* InSbSTe₂, 2D slab: HSE03 (remark: doubtful) IP 5.90 eV
* InCa₂Li [#225]: MACE-MPA-0 (machine-learned potential) GH 18.00 GPa, VRH-averaged elastic modulus E 43.61 GPa, c11 39.82 GPa, c12 17.85 GPa, c44 25.06 GPa, isotropic Poisson ratio (VRH) 0.211
* RuGe [#221], +2.4% uniaxial strain along [001]: GGA-PBE average volume per atom 14.4 A^3/atom
* Sn₆SSe₃Te₂ [#12], -1.2% biaxial strain in the (001) plane: PET-OMat-S (machine-learned potential) energy difference ΔE with respect to the unstrained lattice 1.533 meV atom⁻¹, ⟨σ∥⟩ (tension positive) -0.724 GPa
* layered perovskite RuSr₂O₄, -0.8% biaxial strain in the (001) plane: GGA-PBE average DOS within approximately ±0.2 eV of the Fermi level 0.465 states/eV per atom, spin polarisation near the Fermi level 9.41 %, max. atomic spin moment ms 0.182 μB, energy difference ΔE with respect to the unstrained lattice 1.756 meV atom⁻¹, ⟨σ∥⟩ (tension positive) -2.577 GPa
* ordered W₀.₅Mo₀.₅S₂, 2D slab, +2% biaxial strain in its plane: GFN1-xTB (tight binding) calculated VBM–CBM gap 1.29 eV
* Mo3WSe8 [Imm2]: SevenNet-0 (machine-learned potential) (remark: doubtful: it includes the strain energy of another functional's geometry) formation enthalpy -0.68 eV atom⁻¹
* AlGaO₃ [#221]: SevenNet-l3i5 (machine-learned potential) bulk modulus K 186 GPa
* montroydite (HgO) [Pnma]: PBE+D3(BJ) a-axis length 6.715 Å, b-axis lattice constant 5.573 Å, c 3.620 Å, crystal density 10.62 g cm⁻³; vs experimental value: a = 6.612, b = 5.52, c = 3.521 Å (on the paper's own axes), density = 11.14 g/cm³ (298 K)
* BaSrGe2O6 [P4/mmm]: SevenNet-0 (machine-learned potential) average volume per atom 12.1 A^3/atom
* Ni [Fm-3m]: WC bulk modulus K 207 GPa; vs experimental value: bulk modulus = 186 GPa (fcc)
* AsSbSe₃, 2D slab: GGA-PBEsol ⟨dNN⟩ 2.719 Å, separation of the outermost nuclei along the surface normal 6.633 Å, a-axis length 3.867 Å, mean bond length between the As site and its 6 nearest neighbours 2.719 Å
* ordered In₀.₅Al₀.₅P [#115], -0.5% biaxial strain in the (001) plane: PBEsol+D3 calculated direct gap Eg,dir 1.522 eV; vs experimental value: In0.5Al0.5P (zincblende random alloy, F-43m): smallest direct gap = 2.6 eV (film, low-temperature optical absorption)
* Si₅C₃Ge₂ [#119], at 1.5 GPa: GGA-PBE a-axis length 3.357 Å, c 24.82 Å, crystal density 3.819 g cm⁻³, ⟨dNN⟩ 2.056 Å, shortest C–neighbor distance in the first coordination shell 1.953 Å, distance from carbon to the furthest atom in its first coordination sphere 1.965 Å
* In2AlP2As [P3m1]: BLYP c33 111.1 GPa, c44 28.28 GPa, isotropic Poisson ratio (VRH) 0.245, empirically predicted hardness HV 4.863 GPa, polycrystalline longitudinal sound velocity 4.864 km/s, isotropic aggregate VS 2.826 km/s
* WMo3Te8 [Imm2]: r2SCAN+rVV10 distance from tungsten to the furthest atom in its first coordination sphere 2.726 Å